Simulation summary

DFT-r2SCAN run on WReTe4 (P-6m2, no. 187), at 0.5 GPa finished: calculated VBM–CBM gap = 0.0 eV
DFT-PBE run on SnSi5C6 (P31m, no. 157) finished: calculated VBM–CBM gap = 2.5 eV
DFT-HSE06 run on Sn8S2Se3Te3 (Pmm2) finished: calculated VBM–CBM gap = 0.3 eV
DFT-PBEsol run on Fe5Ni3 (C2), -1.5% uniaxial strain along [010] finished: calculated VBM–CBM gap = 0.0 eV
PBE0@PBE run on ordered W0.5Mo0.5Se2 (P-6m2, no. 187), +2.4% shear strain between [1-100] and [11-20] finished: calculated VBM–CBM gap = 1.9 eV; vs experiment: W0.5Mo0.5Se2 (monolayer, P63/mmc): optical gap = 1.63 eV (monolayer, 12 K, photoluminescence)
PBE0 run on Lu4Ti3O12 (R-3), -3% biaxial strain in the (0001) plane, other dimensions held finished: calculated VBM–CBM gap = 5.5 eV
PBE+D3(BJ) run on ordered In0.75Ga0.25Te0.25Se0.75 (Pm, no. 6), -2.25% biaxial strain in the (001) plane, other dimensions held finished: calculated VBM–CBM gap = 0.5 eV
DFT-PBEsol run on Sn3Si7 (R3m), +1% uniaxial strain along [11-20] finished: calculated VBM–CBM gap = 0.0 eV
HSE06@PBE run on corundum-type In2O3 (R-3c), +2% biaxial strain in the (0001) plane finished: calculated VBM–CBM gap = 2.1 eV; vs experiment: unstrained In2O3 (corundum type, R-3c): band gap = 3.0 eV (approximate)
DFT-PBE run on calcite-type scandium borate (R-3c, no. 167), +1% biaxial strain in the (11-20) plane finished: calculated VBM–CBM gap = 4.0 eV
HSE06@PBE run on In2Sn2O7 (C2/m, no. 12), at 6 GPa finished: calculated VBM–CBM gap = 2.9 eV
DFT (LDA) run on WOTe (P-6m2, no. 187), on the lattice of WOSe finished: calculated VBM–CBM gap = 0.0 eV
LAK run on BaPbZr2O6 (P4/mmm) finished: calculated VBM–CBM gap = 3.9 eV
DFT-PBEsol run on lutetium pyrosilicate (C2/m, no. 12), +2.4% uniaxial strain along [100], other dimensions held finished: calculated VBM–CBM gap = 4.5 eV; vs experiment: unstrained Lu2Si2O7 (C2/m): optical gap = 7.15 eV (10 K, exciton peak in synchrotron VUV luminescence excitation)
PBE+D3(BJ) run on VPt2S6 (C2/m, no. 12), on the lattice of VPt2Se6 finished: calculated VBM–CBM gap = 0.0 eV
HSE06@PBE run on GeSi2O6 (C2, no. 5), +1% uniaxial strain along [100] finished: calculated VBM–CBM gap = 6.4 eV
HSE06@PBE run on In3GaAl2N6 (Cm), +2% biaxial strain in the (100) plane finished: calculated VBM–CBM gap = 1.7 eV
DFT-r2SCAN run on SnHfSi2S8 (Pmmm, no. 47) finished: calculated VBM–CBM gap = 0.0 eV
DFT-PBE run on Ga3ScAl2N6 (P31m), +1% biaxial strain in the (0001) plane finished: calculated VBM–CBM gap = 2.6 eV
PBEsol0 run on Ge3As4 (P31c) finished: calculated VBM–CBM gap = 0.7 eV
DFT-PBEsol run on cesium strontium bromide (Pnma, no. 62) finished: calculated VBM–CBM gap = 4.3 eV
PW91 run on PZO (P4mm, no. 99), +1% biaxial strain in the (001) plane finished: calculated VBM–CBM gap = 2.2 eV
DFT (LDA) run on osbornite (titanium mononitride), +3% biaxial strain in the (001) plane, other dimensions held finished: calculated VBM–CBM gap = 0.0 eV; vs experiment: unstrained TiN (rock-salt (B1), Fm-3m): band gap = 0 eV (a metal, no gap)
HSE06@PBE run on Ge3Si3N8 (R3), -3.6% biaxial strain in the (0001) plane, other dimensions held finished: calculated VBM–CBM gap = 5.1 eV